Computed values

[PET-OMat, harmonic, on a structure that the potential relaxed and DFT didn't] monoclinic cupric oxide (remark: without LO-TO splitting): highest Γ-point phonon frequency = 518 cm-1 [experiment: highest zone-centre phonon 633.5 cm⁻¹ (monoclinic tenorite, powder, in situ Raman)]
[r2SCAN+rVV10] gallium antimonide-I: cell volume per atom = 28.4 A^3/atom
[vdW-DF3-opt2] B2 YAu in Pm-3m: cell volume per atom = 22.8 A^3/atom [experiment: volume 22.54 Å³/atom (diffraction)]
[vdW-DF3-opt2] Ba6BiB3S12 in P2_1/c: cell volume per atom = 25.0 A^3/atom [experiment: volume 25.68 Å³/atom (293 K, diffraction)]
[B3LYP] Pb2(VO)3(SeO3)5 in Pnma, after r2SCAN+U structural relaxation: calculated minimum direct band gap = 4.03 eV
[RPBE] Mg10Si3O14(OH)4 in Pnn2: bulk modulus B = 125 GPa [experiment: Mg10Si3O14(OH)4 (superhydrous B, Pnnm): bulk modulus 153.83 GPa (Hill average of single-crystal elastic constants)]
[PBE0] CsCl-type PdAl: E_f = -1.04 eV/atom [experiment: PdAl (phase not stated): formation enthalpy -180 kJ/mol]
[r2SCAN0] chromium tetraphosphide (CrP4) in C2/c (remark: in its own antiferromagnetic order): net magnetization = 0.00 Bohr magnetons per atom
[DD-RSH-CAM with spin-orbit coupling] demicheleite-(Cl) (bismuth sulfochloride) in Pnma, structure from r2SCAN with the rVV10 vdW correction: calculated minimum direct band gap = 2.32 eV [experiment: band gap 1.89 eV (experimental value quoted from Springer Materials)]
[r2SCAN0] orthorhombic PdSe2 in Pbca: cell volume per atom = 23.4 A^3/atom [experiment: volume 21.20 Å³/atom (diffraction)]
[r²SCAN] TaNi3 in P21/m: E_f = -0.34 eV/atom
[MS2] PbFeO(BO3) in Pnma: lattice constant a = 6.827 Å, b lattice parameter = 5.851 Å, cell length c = 8.039 Å [experiment: a = 7.009, b = 5.941, c = 8.334 Å (X-ray diffraction, on the paper's own axes)]
[r2SCAN+U, with HSE06's ε∞] perovskite potassium cobalt fluoride: highest Γ-point phonon frequency including LO-TO splitting = 528 cm-1
[r2SCAN+rVV10, corrected for spin-orbit coupling] mercuric sulfate (HgSO4) in Pmn2_1: E_f = -1.18 eV/atom [experiment: formation enthalpy -707.4 kJ/mol (powder, standard thermochemical table)]
[optB86b-vdW] Ni2TiIn intermetallic in Fm-3m: spin moment per Ni atom = 0.00 μB, spin moment per Ti atom = 0.00 μB
[PBE+D3] Fe3P in I-4: bulk modulus B = 208 GPa [experiment: bulk modulus 162.4 GPa (tetragonal schreibersite-type, 300 K, single-crystal and powder XRD in diamond anvil cell)]